Calculated properties

| compound | symmetry | case | method | result | experiment |
|---|---|---|---|---|---|
| BaPbS2O8 | Pmc21 | - | PBE | E_form -1.9 eV per atom | - |
| γ-Si3N4 | Fd-3m | - | HSE06@PBE | computed energy band gap 4.7 eV | band gap 4.8 eV (cubic spinel, powder, soft X-ray absorption and emission spectroscopy) |
| (0001) C40 NbSi2 surface | - | thickness t = 13.1 Å | PBEsol | electron work function 4.1 eV | NbSi2 (P6222): work function 4.19 eV (298 K) |
| (100) B2 Nb1 Sc1 surface | Pmn2_1 | thickness t = 4.7 Å | PBE | electron work function 3.5 eV | - |